Calculated properties

## Co1 Ge2 K4 O7 (P-1, no. 2)
PBE+U results
lattice constant a: 6.274 Å
lattice constant b: 7.029 Å
lattice constant c: 7.167 Å

## Ti5C2N3 (I4/mmm)
DFT (PBE) results
lattice constant a: 3.026 Å
lattice constant c: 21.42 Å
density: 5.168 g/cm³
mean distance to the nearest neighbour: 2.131 Å
shortest distance from C to its first shell of neighbours: 2.120 Å
longest distance from C to its first shell of neighbours: 2.149 Å

## NaLaZr2O6 (P4/mmm)
DFT (PBEsol) results
lattice constant a: 4.068 Å
lattice constant c: 8.310 Å
density: 5.318 g/cm³
mean distance to the nearest neighbour: 2.208 Å

## Al2 As1 P1 (R3m, no. 160), -0.5% biaxial strain in the (0001) plane
DFT (PBEsol) results
lattice constant a: 3.923 Å
lattice constant c: 19.36 Å
density: 3.085 g/cm³
mean distance to the nearest neighbour: 2.389 Å
shortest distance from Al to its first shell of neighbours: 2.370 Å
longest distance from Al to its first shell of neighbours: 2.455 Å

## Sc1 Sn6 V6 (P6/mmm, no. 191)
DFT (PBE) results
lattice constant a: 5.466 Å
lattice constant c: 9.247 Å
experiment: a = 5.474, c = 9.199 Å (single crystal, 295 K, single-crystal X-ray diffraction)

## CsCl-type ScRu
DFT (PBE) results
lattice constant a: 3.211 Å
density: 7.327 g/cm³
mean distance to the nearest neighbour: 2.780 Å
experiment: a = 3.203 Å (CsCl type), density 7.4 g/cm³ (B2)

## Ag1 La4 O8 V1 (Cmmm, no. 65)
PBE+U results
lattice constant a: 5.709 Å
lattice constant b: 12.49 Å
lattice constant c: 5.972 Å

## t-LaNbO4
DFT (PBE) results
lattice constant a: 5.432 Å
lattice constant c: 11.74 Å
density: 5.671 g/cm³
mean distance to the nearest neighbour: 1.983 Å
shortest distance from La to its first shell of neighbours: 2.520 Å
longest distance from La to its first shell of neighbours: 2.529 Å
experiment: LaNbO4 (monoclinic, C2/c): density 5.906 g/cm³ (powder, X-ray density, XRD unit cell)

## Ba1 O6 Sr1 Zr2 (Pmm2, no. 25), at 3 GPa
DFT (PBEsol) results
lattice constant a: 4.134 Å
lattice constant b: 8.266 Å
lattice constant c: 4.134 Å
density: 5.919 g/cm³
mean distance to the nearest neighbour: 2.227 Å
mean distance from the Zr site to its 6 nearest neighbours: 2.067 Å

## TiNbVN3 (P3m1), +0.8% biaxial strain in the (11-20) plane
DFT (PBE) results
lattice constant a: 2.890 Å
lattice constant c: 8.289 Å
density: 6.515 g/cm³
mean distance to the nearest neighbour: 2.139 Å
shortest distance from Ti to its first shell of neighbours: 2.165 Å
longest distance from Ti to its first shell of neighbours: 2.174 Å

## C1 Hf5 N4 (R-3m, no. 166), +3% biaxial strain in the (0001) plane
DFT (PBEsol) results
lattice constant a: 3.293 Å
lattice constant c: 38.18 Å
density: 13.35 g/cm³
mean distance to the nearest neighbour: 2.277 Å
shortest distance from N to its first shell of neighbours: 2.270 Å
longest distance from N to its first shell of neighbours: 2.326 Å

## Al6 Hf1 V6 (P6/mmm, no. 191)
DFT (PBE) results
lattice constant a: 5.117 Å
lattice constant c: 9.055 Å